First-principles data

[optB88-vdW] strontium cadmium arsenide (SrCd2As2) [P-3m1, no. 164]: cell volume per atom = 26.7 Å³/atom
[DFT-PBEsol] ordered Al0.75In0.25N [Cm, no. 8]: cell volume per atom = 11.6 Å³/atom
[DFT-PBE] Al2GaP2As [I-4m2, no. 119]: cell volume per atom = 21.9 Å³/atom
[optB88-vdW] cubic HgTe [F-43m, no. 216], under 2 GPa pressure: cell volume per atom = 33.9 Å³/atom; vs expt.: HgTe (F-43m) at ambient pressure: volume = 34.01 Å³/atom (diffraction)
[DFT-PBE] wurtzite ZnO [P63mc], +2.25% biaxial strain in the (0001) plane: cell volume per atom = 12.7 Å³/atom; vs expt.: unstrained ZnO (P63mc): volume = 11.80 Å³/atom (diffraction)
[DFT (LDA)] ordered Si0.5Ge0.25Sn0.25 [Pmm2, no. 25], +0.75% equibiaxial strain in (001): cell volume per atom = 23.6 Å³/atom
[DFT-PBE] strontium lead fluoride (SrPbF4) [P4/mmm, no. 123]: cell volume per atom = 17.3 Å³/atom
[DFT-PBE] AlB2-type ScB2 [P6/mmm, no. 191]: cell volume per atom = 10.1 Å³/atom; vs expt.: volume = 10.08 Å³/atom (diffraction)
[DFT-PBEsol] NbCu2Al [Fm-3m]: cell volume per atom = 13.8 Å³/atom
[DFT-PBEsol] antifluorite Rb2Se: cell volume per atom = 42.0 Å³/atom; vs expt.: volume = 42.97 Å³/atom (diffraction)
[PET-MAD-S 1.6 (machine-learned potential)] rock-salt CdS [Fm-3m, no. 225]: cell volume per atom = 20.2 Å³/atom; vs expt.: CdS (F-43m): volume = 24.81 Å³/atom (diffraction)
[revTPSS] TiNbWAl5 intermetallic [P4/mmm, no. 123]: cell volume per atom = 15.7 Å³/atom